Formula; Space group; System; Theory; Remark; Result; lab value
rock-salt GaAs; Fm-3m; -; PBE; -; volume per atom 20.2 A^3/atom; GaAs (F-43m): volume 22.59 Å³/atom (diffraction)
orthorhombic zinc germanium dinitride (ZnGeN2); Pmc2_1; -; PBE0@PBE; -; theoretical band-gap energy 3.40 eV; ZnGeN2 (Pna21): band gap 3.2 eV (powder, diffuse reflectance at room temperature)
trigonal ordered SnS1.6Se0.4; P-3m1; ordered, space group P-3m1, 20% unlike pairs; MACE-MPA-0+D3(BJ) (machine-learned potential); without LO-TO splitting; top zone-centre optical mode 344 cm⁻¹; -
orthorhombic Nb2TaSrO6; Amm2; -; LDA; -; "lattice parameter along the a axis 2.891 Å; b-axis lattice constant 11.62 Å; lattice parameter c 7.289 Å; density 7.467 g/cm^3; nearest-neighbor distance averaged over all atoms 2.026 Å; smallest first-neighbour distance of oxygen 1.917 Å"; -
rhombohedral carborundum (SiC); R-3m; -1.6% [11-20] uniaxial strain; AM05; -; volume per atom 10.9 A^3/atom; unstrained SiC (51-layer polytype, R3m): volume 10.34 Å³/atom (diffraction)
rock-salt magnesium monosulfide; Fm-3m; biaxially strained by +2% in the (001) plane; PBEsol; -; electron band mass 0.35 m₀; -
trigonal vanadium(IV) sulfide (VS2); P-3m1; biaxially strained by +2.4% in the (0001) plane; LDA; doubtful: it includes the strain energy of another functional's geometry; strain-induced change in total energy 23.89 meV per atom; -
Ti2SiO6; C2; -3% uniaxial strain along [001]; PBE; -; volume per atom 16.5 A^3/atom; -
tetragonal ordered GaP0.5As0.25Sb0.25; P-42m; -; r²SCAN; -; electron band mass 0.09 m₀; -
orthorhombic Mn3Ta3Sb2; Pmm2; -; PBE; -; volume per atom 16.7 A^3/atom; -
trigonal BeHgS2; P3m1; -; LDA; doubtful; "VRH shear modulus G 26.09 GPa; aggregate Young's modulus Y (VRH) 70.75 GPa; single-crystal elastic constant C11 98.62 GPa; single-crystal elastic constant C12 55.93 GPa; single-crystal elastic constant C13 65.55 GPa; single-crystal elastic constant C33 216.7 GPa"; -
trigonal ordered Ba0.5Sr0.5Mg2Bi2; P-3m1; -; PBE; -; "lattice parameter along the a axis 4.886 Å; lattice parameter c 16.36 Å; density 5.684 g/cm^3; nearest-neighbor distance averaged over all atoms 3.089 Å; smallest first-neighbour distance of barium 3.591 Å; distance from barium to the furthest atom in its first coordination sphere 3.591 Å"; -